compound & space group & case & functional & volume [Å3/atom] & experiment \\
\hline
A15 AuV$_{3}$ & - & - & r2SCAN+SOC & 14.1 & AuV3 (Pm-3m): volume = 15.57 Å³/atom (diffraction) \\
monoclinic TiHgCu$_{2}$SSe$_{3}$ & Cm & - & LDA & 21.4 & - \\
orthorhombic Pd$_{5}$Mg & Cmmm & at p = 3 GPa & EAM (force field) & 15.3 & - \\
rhombohedral ordered Cd$_{0.4}$Zn$_{0.6}$Se$_{0.6}$Te$_{0.4}$ & R3m & - & vdW-DF-cx & 28.0 & - \\
scheelite lutetium vanadate & - & (110)-plane biaxial strain: +1% & PBEsol & 11.3 & unstrained LuVO4 (I41/amd): volume = 12.80 Å³/atom (298 K, diffraction) \\
cubic GaAg$_{4}$Y & F$\bar{4}$3m & - & SevenNet-l3i5 (machine-learned potential) & 20.5 & - \\
YTa2Rh3 & P4/mmm & - & PBEsol & 17.1 & - \\
rhombohedral ordered Cs$_{0.75}$K$_{0.25}$HS & R3m & - & PBEsol & 28.1 & - \\
hexagonal NiAlP & P6$_{3}$/mmc & - & SevenNet-l3i5 (machine-learned potential) & 13.3 & - \\
tetragonal ordered TaSi$_{1.5}$Ge$_{0.5}$C$_{2}$ & I$\bar{4}$m2 & (110)-plane biaxial strain: -3% & PET-OMat-S (machine-learned potential) & 13.5 & - \\
monoclinic Pd$_{4}$Ge & P2/m & - & r2SCAN+SOC & 15.8 & - \\
trigonal GaAl$_{2}$Sc$_{3}$N$_{6}$ & P3m1 & - & HISS & 12.4 & - \\
tetragonal CaCsP & P4/nmm & - & MS-PBEl & 36.6 & - \\
trigonal Ta$_{4}$CN & P$\bar{3}$m1 & - & r2SCAN & 13.6 & - \\
monoclinic ordered Si$_{0.75}$Ge$_{0.25}$ & C2/m & - & r2SCAN+SOC & 20.7 & - \\
cubic ZnLiGe & F$\bar{4}$3m & - & rev-vdW-DF2 & 17.1 & ZnLiGe (P-6m2): volume = 16.49 Å³/atom (diffraction) \\
monoclinic ordered LuGaPSb$_{0.5}$As$_{0.5}$ & P2 & - & HSE06 & 23.4 & - \\
Pb3Zn3TeSe5 & Cm & - & rVV10 & 30.6 & - \\
cubic PtCa$_{4}$ & Pm$\bar{3}$m & - & SCAN+rVV10 & 35.8 & - \\
RbKSSe & P3m1 & - & r2SCAN & 34.9 & - \\
rhombohedral PbCd$_{3}$SeTe$_{3}$ & R3m & - & PET-OMAD-S (machine-learned potential) & 35.0 & - \\
Sc2AlN3 & P-3m1 & +1.6% biaxial strain in the (0001) plane & r2SCAN & 10.7 & - \\
monoclinic WP$_{2}$ (tungsten diphosphide) & C2/m & (100)-plane biaxial strain: +1.5% & PBEsol & 14.7 & unstrained WP2 (C2/m): volume = 14.60 Å³/atom (diffraction) \\
rhombohedral BSiPN$_{4}$ & R3 & (10$\bar{1}$0)-plane biaxial strain: +3% & r2SCAN+D4 & 12.2 & - \\